Simulation summary

| Compound | Symmetry | Case | Theory | Remark | Mean atomic volume [Å3/atom] | experimental value |
|---|---|---|---|---|---|---|
| Zn3O4 | Fd-3m | - | MACE-MPA-0 (machine-learned potential) | - | 11.1 | - |
| Zr6NiZn | Pm-3 | +1.6% axial strain in the [111] direction | PBEsol | - | 19.4 | - |
| La3FeAl2O9 | Cmmm | +1.5% biaxial strain in the (001) plane | MACE-MPA-0 (machine-learned potential) | - | 11.7 | - |
| SnReSe4 | P-6m2 | +1.6% isotropic strain within the (0001) plane | LDA | - | 21.8 | - |
| bct elemental tin | I4/mmm | - | PBEsol | - | 26.2 | volume 29.51 Å³/atom (diffraction) |
| Li7Sn2 | Cmmm | - | PBE | - | 17.7 | volume 17.84 Å³/atom (diffraction) |
| Zr3TiO8 | Amm2 | -0.5% uniaxial strain along [100] | rigid-ion Morse (force field) | doubtful | 10.8 | - |
| brownmillerite Sr2In2O5 | Ima2 | - | MACE-MPA-0 (machine-learned potential) | - | 16.2 | volume 15.46 Å³/atom (diffraction) |
| Nb3RuCN2 | I4mm | at 2 GPa | PBEsol | - | 11.5 | - |
| zinc-blende TiC | F-43m | - | MACE-MPA-0 (machine-learned potential) | - | 13.1 | TiC (Fm-3m): volume 10.13 Å³/atom (diffraction) |
| Al2NP | P3m1 | - | optB88-vdW | - | 15.3 | - |
| Fe3Pt2 | I4/mmm | - | PET-OMat-S (machine-learned potential) | - | 13.7 | - |
| InBiSe | P3m1 | -0.8% isotropic strain within the (0001) plane | PBE+D3(BJ) | - | 27.4 | - |
| ordered W0.75Mo0.25Se2 | Pmm2 | +3% axial strain in the [010] direction | PET-OMat-S+D3(BJ) (machine-learned potential) | - | 20.5 | - |
| ZnTe (zinc telluride) | - | +2% isotropic strain within the (001) plane | PBEsol | - | 28.3 | unstrained ZnTe (F-43m): volume 28.22 Å³/atom (diffraction) |
| Li2PbSi | P63/mmc | - | r²SCAN | - | 22.3 | - |
| LaGaAs | I-4m2 | - | PET-OMat-S (machine-learned potential) | - | 24.2 | - |
| Mg2ZnO3 | P-3m1 | - | PBE | - | 9.9 | - |
| CoNi3Si8 | P4/mmm | +2% biaxial strain in the (001) plane | PBE | - | 13.4 | - |
| MoW | Cmmm | - | PBEsol | - | 15.5 | - |
| RuNiGeSi | Pmn21 | - | LDA | - | 13.0 | - |
| C15 CsBi2 | - | - | PET-OMat-S (machine-learned potential) | - | 39.6 | - |
| MgSiO3 | R32 | - | MACE-MPA-0 (machine-learned potential) | - | 8.9 | MgSiO3 (Pbca): volume 10.41 Å³/atom (diffraction) |
| VCo2NiSi2 | Pmc21 | +0.8% biaxial strain in the (001) plane | PBE | - | 11.9 | - |